DFT results

In experiments on PtAl (P213), the formation enthalpy is -199.9 kJ/mol (quoted from the de Boer and Pretorius compilations). Calculations on PtAl (R-3m) with RPA@r2SCAN yield a formation energy of -0.8 eV per atom. With DFT (r2SCAN), we obtain for IrGa (P2_1/c, #14) a ⟨d⟩ from the Ga site to its 8 NNs of 2.636 Å. Calculations on W2Pb2S5Se3 (P3m1) with MGGAC yield an average DOS within approximately ±0.4 eV of the Fermi level of 0.377 states/eV per atom. Calculations on B2S2O9 (C2, #5) (at 6 GPa) with r2SCAN+D3(BJ) yield a me* of 0.65 mₑ. With DFT (r2SCAN), we obtain for Ag2ZnSiSSe3 (Cm) (on the lattice of Ag2CdSiSSe3) a theoretical direct band gap of 0.753 eV. Calculations on SiSe3 (P21/m) with hybrid DFT (HSE06) (remark: doubtful) yield a theoretical energy gap of 0.5 eV. With DFT-PBEsol, we obtain for Ba3BiAs4 (Immm) a formation energy of -0.8 eV per atom. When C20H12N4S4 (C2/c) at ambient pressure is measured, the volume is 11.37 Å³/atom (293 K, diffraction). Calculations on C20H12N4S4 (C2/c, #15) (at 2 GPa) with DFT (LDA) yield a V/N of 9 Å3/atom.